| compound | space group | case | functional | remark | result | lab value |
|---|---|---|---|---|---|---|
| H4CdZnO4 | P2/m, no. 10 | neutral vacant oxygen site (3-fold site), periodic cell with 30 atoms | HSE06+D3(BJ) | - | theoretical largest spacing between adjacent energy levels near the Fermi level 4.403 eV; theoretical highest occupied to lowest unoccupied eigenvalue gap 4.403 eV | - |
| Nb2O5 | Pbam, no. 55 | substitutional nitrogen on the oxygen site (site 2 of 3), 1 of 20 replaced | HSE06@PBE | doubtful | theoretical largest spacing between adjacent energy levels near the Fermi level 1.933 eV | undoped Nb2O5 (U3O8 type): band gap 3.3 eV |
| Mg2Cs2Br3I3 | P-6m2, no. 187 | substitutional silver on the magnesium site, 1 of 6 replaced | DFT (PBEsol) | - | theoretical largest spacing between adjacent energy levels near the Fermi level 3.133 eV; theoretical highest occupied to lowest unoccupied eigenvalue gap 0.000 eV | - |
| Ga | Cmce, no. 64 | at a (100) biaxial strain of +2.4% | DFT (PBE) | - | length of lattice vector b 7.944 Å; unit cell dimension c 4.685 Å | Ga (Cmce): a = 4.523, b = 7.661, c = 4.524 Å (diffraction, on the paper's own axes) |
| (110)-oriented zinc blende ZnSe surface | - | slab thickness = 10.1 Å | HSE06 hybrid DFT | - | ionization energy 6.34 eV | ionisation energy 6.82 eV ((110) face, photothreshold) |
| PdBi | P63/mmc, no. 194 | - | r2SCAN meta-GGA | - | N(E) within ~0.4 eV of EF 0.456 states/eV per atom | - |
| GaInSc2Si4O14 | C2, no. 5 | - | r2SCAN meta-GGA | doubtful: it includes the strain energy of another functional's geometry | ΔH_mix relative to ScInSi2O7 (C2) and ScGaSi2O7 (C2) 7.759 meV/atom | - |
| Sb4SSe3Te2 | Cm, no. 8 | two-dimensional crystal, 2L | rev-vdW-DF2 | doubtful | electron affinity 5.56 eV | - |
| fluorite CaF2 | - | - | HSE06@PBE | - | theoretical largest spacing between adjacent energy levels near the Fermi level 9.831 eV; theoretical highest occupied to lowest unoccupied eigenvalue gap 9.831 eV | band gap 11.8 eV |
| (101)-oriented Fe2CeSi2 surface | I4/mmm, no. 139 | slab thickness = 7.3 Å | DFT-LDA | doubtful | surface energy per unit area 2.34 J/m2 | - |
| (10-10)-oriented Al3Cu2 surface | P-3m1, no. 164 | slab thickness = 3.6 Å | PBE+D3(BJ) | doubtful: it includes the strain energy of another functional's geometry | surface energy per unit area 1.90 J/m2 | - |
| (11-20)-oriented Au2Sr surface | P6/mmm, no. 191 | slab thickness = 4.8 Å | r2SCAN+rVV10 | doubtful: it includes the strain energy of another functional's geometry | surface energy per unit area 0.99 J/m2 | - |
| ZnCuO2 | P3m1, no. 156 | - | PBE+U | - | N(E) within ~0.2 eV of EF 0.557 states/eV per atom; Fermi velocity averaged over the Fermi surface 2.582 10⁵ m/s | - |
| Hf2AlCuO6 | R3, no. 146 | - | DFT (PBE) | - | electron band mass 0.50 m₀ | - |
| (001)-oriented AgO surface | P21/c, no. 14 | slab thickness = 5.4 Å | PBE+D3(BJ) | - | theoretical energy band gap 0.00 eV | bulk AgO (P21/c): band gap 1.1 eV (upper end of a quoted experimental range) |
| 1T-TiTe2 | P-3m1, no. 164 | - | DFT-LDA | - | N(E) within ~0.2 eV of EF 0.458 states/eV per atom; Fermi velocity averaged over the Fermi surface 4.526 10⁵ m/s | - |